Computed values

In4TeSe2S (P3m1, No. 156), Cl-for-Se substitution (ClSe) (site 2 of 2), 1 in 8
functional: PBE+D3(BJ)
unit cell dimension a: 4.080 angstrom
lattice constant c: 16.82 angstrom
mean distance between the dopant and its 3 nearest neighbours: 2.742 angstrom
per-atom volume change ΔV/V0: -0.015 %

SnSSe (Cm), Bi substituting for Sn (next to 3 S and 3 Se), 12.5% Bi
functional: PBE+D3(BJ)
unit cell dimension a: 13.10 angstrom
unit cell dimension b: 7.562 angstrom
lattice constant c: 5.910 angstrom
mean distance between the dopant and its 6 nearest neighbours: 2.782 angstrom
per-atom volume change ΔV/V0: 1.298 %

WMoSe2Te2 (P-6m2), S substituting for Se, 1 in 8
functional: rev-vdW-DF2
unit cell dimension a: 3.402 angstrom
lattice constant c: 13.59 angstrom
mean distance between the dopant and its 3 nearest neighbours: 2.444 angstrom
per-atom volume change ΔV/V0: -0.768 %

δ3-MoN
functional: LDA
unit cell dimension a: 5.652 angstrom
lattice constant c: 5.589 angstrom
experiment: a = 5.742, c = 5.619 Å (hexagonal delta, powder XRD)

CdZn5O6 (P3m1, No. 156), N-for-O substitution (NO) (site 4 of 6), 1 in 18
functional: PBE
unit cell dimension a: 3.324 angstrom
lattice constant c: 16.40 angstrom
mean distance between the dopant and its 4 nearest neighbours: 1.961 angstrom
per-atom volume change ΔV/V0: -0.207 %

CdInAlS4 (R3m, No. 160)
functional: PBE+D3(BJ)
unit cell dimension a: 3.844 angstrom
lattice constant c: 37.33 angstrom
ρ_calc: 3.989 g/cm^3
average nearest-neighbour interatomic distance: 2.375 angstrom
average layer-to-layer distance: 12.44 angstrom

In2GaSbAs2 (P3m1)
functional: PBE
unit cell dimension a: 4.375 angstrom
lattice constant c: 10.71 angstrom
ρ_calc: 5.337 g/cm^3
average nearest-neighbour interatomic distance: 2.618 angstrom
minimum interatomic distance: 2.499 angstrom

Cr4GaAlC2 (P-6m2, No. 187), P-for-C substitution (PC), 12.5% P
functional: PBE
remark: doubtful
unit cell dimension a: 2.903 angstrom
lattice constant c: 12.65 angstrom
mean distance between the dopant and its 6 nearest neighbours: 2.161 angstrom
per-atom volume change ΔV/V0: 3.892 %

Ge3Si13 (Cm, No. 8)
functional: PBE
unit cell dimension a: 12.95 angstrom
unit cell dimension b: 3.909 angstrom
lattice constant c: 13.53 angstrom

Tl2MnGeTe4 (I-42m, No. 121), Al-for-Ge substitution (AlGe), 1 in 4
functional: PBEsol
unit cell dimension a: 8.238 angstrom
lattice constant c: 6.794 angstrom
mean distance between the dopant and its 4 nearest neighbours: 2.641 angstrom
per-atom volume change ΔV/V0: -1.264 %

HfSnS4 (P3m1, No. 156), P-for-S substitution (PS) (site 3 of 4), 2.78% P
functional: PBE+D3(BJ)
unit cell dimension a: 3.645 angstrom
lattice constant c: 11.54 angstrom
mean distance between the dopant and its 3 nearest neighbours: 2.568 angstrom
per-atom volume change ΔV/V0: -0.454 %

AgBiSCl2 (Cmcm)
functional: PBEsol
unit cell dimension a: 3.979 angstrom
unit cell dimension b: 13.57 angstrom
lattice constant c: 8.600 angstrom
ρ_calc: 6.006 g/cm^3
average nearest-neighbour interatomic distance: 2.624 angstrom
minimum interatomic distance: 2.412 angstrom
experiment: a = 3.971, b = 13.712, c = 8.824 Å (diffraction, on the paper's own axes)

Ge3SSeTe (Cm, No. 8), Bi-for-Ge substitution (BiGe) (next to 3 Se and 3 Te), under -1.5% of biaxial strain in the (11-20) plane, 1 in 12
functional: PBE
unit cell dimension a: 6.841 angstrom
unit cell dimension b: 4.100 angstrom
lattice constant c: 10.26 angstrom
mean distance between the dopant and its 6 nearest neighbours: 3.056 angstrom
per-atom volume change ΔV/V0: 1.697 %

InGaS2, Cd substituting for Ga in a sheet, 1 in 9
functional: r2SCAN
unit cell dimension a: 3.764 angstrom
thickness between the outermost atoms: 4.916 angstrom
mean distance between the dopant and its 4 nearest neighbours: 2.630 angstrom
relative variation of the area per atom: 1.822 %

Mo2SSe3 (P3m1, No. 156), In-for-Mo substitution (InMo) (next to 6 Se), under -0.75% of biaxial strain in the (0001) plane, 25% In
functional: PBE+D3(BJ)
unit cell dimension a: 3.221 angstrom
lattice constant c: 13.01 angstrom
mean distance between the dopant and its 6 nearest neighbours: 2.770 angstrom
per-atom volume change ΔV/V0: 3.267 %

PtHg2GaPb2 (R-3m, No. 166), Al-for-Pt substitution (AlPt), 1 in 4
functional: PBE
unit cell dimension a: 4.744 angstrom
lattice constant c: 24.69 angstrom
mean distance between the dopant and its 8 nearest neighbours: 3.013 angstrom
per-atom volume change ΔV/V0: 1.825 %

Sc2Te3, 2D sheet
functional: PBE
unit cell dimension a: 4.152 angstrom
average nearest-neighbour interatomic distance: 2.891 angstrom
thickness between the outermost atoms: 6.900 angstrom
avg. distance from Sc to its 6 NNs: 2.957 angstrom

SrTiO3 (Pm), Fe substituting for Ti, 1 in 6
functional: PBE
unit cell dimension a: 3.920 angstrom
unit cell dimension b: 3.928 angstrom
lattice constant c: 3.917 angstrom
mean distance between the dopant and its 6 nearest neighbours: 1.928 angstrom
per-atom volume change ΔV/V0: -2.067 %

Zr8CN7 (C2/m), B substituting for N (site 3 of 4), 7.14% B
functional: PBE
unit cell dimension a: 21.47 angstrom
unit cell dimension b: 3.270 angstrom
lattice constant c: 5.671 angstrom
mean distance between the dopant and its 6 nearest neighbours: 2.320 angstrom
per-atom volume change ΔV/V0: 1.202 %

Ni (Fm-3m), Mn substituting for Ni, 1 in 27
functional: PBE
unit cell dimension a: 3.527 angstrom
mean distance between the dopant and its 12 nearest neighbours: 2.495 angstrom
per-atom volume change ΔV/V0: 0.637 %

IrSi (P213)
functional: r2SCAN
unit cell dimension a: 4.740 angstrom

Hf2InC MAX phase (P63/mmc, No. 194), P-for-C substitution (PC), 1 in 8
functional: r2SCAN
unit cell dimension a: 3.348 angstrom
lattice constant c: 14.77 angstrom
mean distance between the dopant and its 6 nearest neighbours: 2.426 angstrom
per-atom volume change ΔV/V0: 2.302 %

Sc3InN4 (I4/mmm, No. 139)
functional: PBE
unit cell dimension a: 4.565 angstrom
lattice constant c: 9.161 angstrom

HfC (P63/mmc, No. 194)
functional: PBE
unit cell dimension a: 3.850 angstrom
lattice constant c: 4.633 angstrom

TaWSe2Te2 (P3m1)
functional: rev-vdW-DF2
unit cell dimension a: 3.488 angstrom
lattice constant c: 13.54 angstrom

MgAl2O4 (Imma), F substituting for O (next to 2 Al and 2 Mg), 6.25% F
functional: PBEsol
unit cell dimension a: 5.740 angstrom
unit cell dimension b: 5.737 angstrom
lattice constant c: 8.174 angstrom
mean distance between the dopant and its 4 nearest neighbours: 2.116 angstrom
per-atom volume change ΔV/V0: 2.956 %

InGa4As5 (Cm, No. 8), Sb-for-As substitution (SbAs) (site 2 of 5), 1 in 15
functional: PBE
unit cell dimension a: 7.197 angstrom
unit cell dimension b: 4.157 angstrom
lattice constant c: 17.21 angstrom
mean distance between the dopant and its 4 nearest neighbours: 2.721 angstrom
per-atom volume change ΔV/V0: 1.498 %

InGaSeTe, 2D sheet
functional: PBE
unit cell dimension a: 4.101 angstrom
thickness between the outermost atoms: 5.195 angstrom

In3Al3PAs5 (P3m1, No. 156), Ge-for-Al substitution (GeAl) (site 2 of 3), 1 in 9
functional: PBE
unit cell dimension a: 4.191 angstrom
lattice constant c: 20.63 angstrom
mean distance between the dopant and its 4 nearest neighbours: 2.580 angstrom
per-atom volume change ΔV/V0: 1.004 %

Ti3Mo3Al2C4 (P3m1, No. 156), Mn-for-Mo substitution (MnMo) (site 1 of 3), 16.7% Mn
functional: PBE
unit cell dimension a: 3.051 angstrom
lattice constant c: 18.46 angstrom
mean distance between the dopant and its 3 nearest neighbours: 1.939 angstrom
per-atom volume change ΔV/V0: -1.111 %

Zr6CN5 (Cmmm, No. 65), O-for-N substitution (ON) (site 3 of 3), 20% O
functional: r2SCAN
unit cell dimension a: 4.599 angstrom
unit cell dimension b: 13.87 angstrom
lattice constant c: 4.601 angstrom
mean distance between the dopant and its 6 nearest neighbours: 2.328 angstrom
per-atom volume change ΔV/V0: -0.065 %

Fe, thin (001)-oriented layer, about 10 Å thick
functional: PBE
unit cell dimension a: 2.833 angstrom
average nearest-neighbour interatomic distance: 2.452 angstrom
thickness between the outermost atoms: 8.604 angstrom